Simulation summary

* Fe5Ge [P-3m1]: r2SCAN ΔE_f -0.06 eV/atom
* La2ScAlO6 [R-3]: RPA@r²SCAN ΔE_f -3.71 eV/atom
* Sn4Cd2STe5 [P3m1]: PBEsol ΔE_f -0.29 eV/atom
* tetragonal FeSc4 [No. 87]: PET-OMat-S (machine-learned potential) ΔE_f -0.06 eV/atom
* rhombohedral CoNi2Si4 [No. 166]: SCAN+rVV10 ΔE_f -0.36 eV/atom
* trigonal AlFe2 [No. 164]: RPA@PBEsol (remark: doubtful: it includes the strain energy of another functional's geometry) ΔE_f -0.22 eV/atom
* orthorhombic Au2GeS4Zn [No. 31]: r2SCAN ΔE_f -0.32 eV/atom
* orthorhombic NNiOSc [No. 47]: r²SCAN-L (remark: doubtful: it includes the strain energy of another functional's geometry) ΔE_f -1.62 eV/atom
* hexagonal dipotassium disulfide [No. 194], started as NiAs type: r2SCAN ΔE_f -0.48 eV/atom [expt.: K2S2 (P-62m): formation enthalpy = -432 kJ/mol (powder, 298.15 K, National Bureau of Standards selected value from evaluated thermochemical measurements)]
* trigonal HgMgSeTe [No. 156]: PET-MAD-S 1.6 (machine-learned potential) ΔE_f -0.72 eV/atom
* LuScNb2Si2 [Ima2]: PBEsol ΔE_f -0.67 eV/atom
* cubic Bi2CdSn [No. 225]: PET-MAD-S 1.6 (machine-learned potential) ΔE_f 0.23 eV/atom
* trigonal Cl6FeInMg [No. 149]: PBEsol ΔE_f -1.16 eV/atom
* tetragonal S5TeTl4 [No. 87]: r2SCAN ΔE_f -0.21 eV/atom
* monoclinic CoCu4Pt3 [No. 12]: r2SCAN ΔE_f -0.11 eV/atom
* orthorhombic S3SeSnV [No. 46]: PBEsol ΔE_f -0.57 eV/atom